When CaCdPb (P-62m) is calculated with r²SCAN, the volume is 27.7 Å3/atom. We ran r²SCAN on ThVO4F (P21/c) and found that its volume is 14.4 Å3/atom. We ran r²SCAN on Li3PS4 (lithium thiophosphate) (I4_1) and found that its volume is 20.1 Å3/atom. We ran r²SCAN on Au3CaNaP2 (R-3m) (no spin) and found that its volume is 23.6 Å3/atom. We ran r²SCAN on Be5Ni2Co (P4/mmm) and found that its volume is 8.4 Å3/atom. We ran PBE on CoMgNaH6 (F-43m) and found that its volume is 8.1 Å3/atom. We ran r2SCAN+U on Cr2F9 (P1) and found that its volume is 12.4 Å3/atom. We ran r²SCAN on AgPt2Si (Cmcm) and found that its volume is 15.6 Å3/atom. We ran r²SCAN on In3Zn2PdLu3 (P-62m) and found that its volume is 21.0 Å3/atom. We ran r²SCAN on CsCaFe4As4 (P4/mmm) and found that its volume is 21.3 Å3/atom. When OsNi2LiO6 (Pmn2_1) is calculated with r²SCAN, the volume is 10.0 Å3/atom. We ran r2SCAN+U+rVV10 on MoLiK2Cl6 (R3) and found that its volume is 24.9 Å3/atom. We ran r²SCAN on CuTi2ScB5 (Cmcm) (no spin) and found that its volume is 9.8 Å3/atom. We ran r²SCAN on MnNi2Be (P4/mmm) and found that its volume is 10.2 Å3/atom. When PHF2 (Pnma) is calculated with r2SCAN+D4, the volume is 15.7 Å3/atom. We ran PBE on Li2AgAs (P63/mmc) and found that its volume is 17.4 Å3/atom. In experiments on In2AuCa (Cmcm), the volume is 23.29 Å³/atom (diffraction). When In2AuCa (Cmcm) is calculated with r²SCAN, the volume is 23.6 Å3/atom. We ran r²SCAN on CrZrH8 (I-4) and found that its volume is 7.4 Å3/atom. We ran r²SCAN on CoCuKSe2 (Cccm) and found that its volume is 22.0 Å3/atom. Experiment gives Rb2IrF6 (P-3m1) a volume of 16.45 Å³/atom (296 K, diffraction). We ran r²SCAN on Rb2IrF6 (P-3m1) and found that its volume is 16.2 Å3/atom. When PdNiLiF6 (P4_2nm) is calculated with r²SCAN, the volume is 11.2 Å3/atom. When BaGeSi (P213) is calculated with PBE, the volume is 27.1 Å3/atom. Experiment gives TlAg3S2 (Pbcn) a volume of 21.01 Å³/atom (diffraction). We ran HSE06 on TlAg3S2 (P-3m1) and found that its volume is 28.3 Å3/atom. When Hf5TaFeIn (P4mm) is calculated with r²SCAN, the volume is 20.1 Å3/atom.